DFT results

cubic perovskite TlMnCl3 (Pm-3m) / r2SCAN+U+rVV10 / formation energy -1.47 eV per atom
Bi2MgHfO6 (R3) / r2SCAN / formation energy -2.35 eV per atom
Cs2RbAg3P2 (R-3m) / r2SCAN / net magnetic moment 0.00 μB per atom
B3 MgSe, ion: Mg, by: vacancy, directions: 1 / a learned potential (on structures that it relaxed and DFT didn't) / migration barrier for Mg by vacancies, by a learned potential 0.78 eV
trigonal Pt₃Te₂Se₄ (P3m1, trigonal) / optB86b-vdW / net magnetic moment 0.00 μB per atom
tetragonal DyCu₂Si₂ (I4/mmm, tetragonal) / r2SCAN / formation energy -0.64 eV per atom
tetragonal NaMg₂CoH₄ (I-42m, tetragonal) / PBE / net magnetic moment 0.00 μB per atom
IrGe (P213) / r2SCAN / formation energy -0.17 eV per atom [lab value: IrGe (Pnma): formation enthalpy -66.2 kJ/mol (by direct synthesis calorimetry)]
hexagonal RbWF₇ (P6₃mc, hexagonal) / PBE / calculated band gap 4.33 eV
tetragonal RbSc₂HTe₂ (P4/mmm, tetragonal) / r2SCAN+rVV10 / volume 26.6 Å³ per atom
cubic Cs₃Sb (Fm-3m, cubic) / HSEsol / formation energy -0.44 eV per atom
orthorhombic LiRuGe (Pnma, orthorhombic) / the RPA on formation and cohesion (on PBEsol's orbitals) / formation energy by the RPA -0.29 eV per atom / cohesive energy by the RPA 4.16 eV per atom
RuO2 (P42/mnm) / r2SCAN+rVV10 / formation energy -1.24 eV per atom [lab value: formation enthalpy -306 kJ/mol (tetragonal, 298 K)]
B-type Nd2O3 (C2/m) / r2SCAN / density 7.08 g/cm³ [lab value: Nd2O3 (P-3m1): density 7.24 g/cm³]
rhombohedral Ba₃Ir₂O₉ (R-3m, rhombohedral) / r2SCAN+rVV10 / calculated band gap 0.77 eV
cubic ReO₃ (Fd-3m, cubic) / PBE / bulk modulus 129 GPa [lab value: ReO3 (phase not stated): bulk modulus 200 GPa (isothermal, linear P-V fit below 0.5 GPa, static compression)]
orthorhombic Li₄ScMgBi₃ (C222₁, orthorhombic) / r2SCAN+rVV10 / density 5.24 g/cm³ / energy above competing phases 36 meV/atom / cohesive energy 2.85 eV/atom
cubic NdFe₄P₁₂ (Im-3, cubic) / r2SCAN / density 5.20 g/cm³ / energy above competing phases 15 meV/atom / states at Fermi level 0.37 per eV per atom
rhombohedral Rb₃Mo₂Cl₉ (R3m, rhombohedral) / PBE / volume 30.3 Å³ per atom [lab value: Rb3Mo2Cl9 (P63/mmc): volume 27.00 Å³/atom (diffraction)]
tetragonal Na₂TlBSe₄ (I-4, tetragonal) / r2SCAN / net magnetic moment 0.00 μB per atom
YAcCl6 (P-3) / r2SCAN+rVV10 / net magnetic moment 0.00 μB per atom
trigonal Ca₂CuZn₂Sb₃ (P-3m1, trigonal) / HSE06 / formation energy -0.66 eV per atom
monoclinic TlGaAlF₇ (C2/m, monoclinic) / r2SCAN+rVV10 / density 5.48 g/cm³ / energy above competing phases 26 meV/atom / cohesive energy 4.67 eV/atom
tetragonal MnVO₄ (I4₁md, tetragonal) / r2SCAN+U / calculated least direct gap 0.62 eV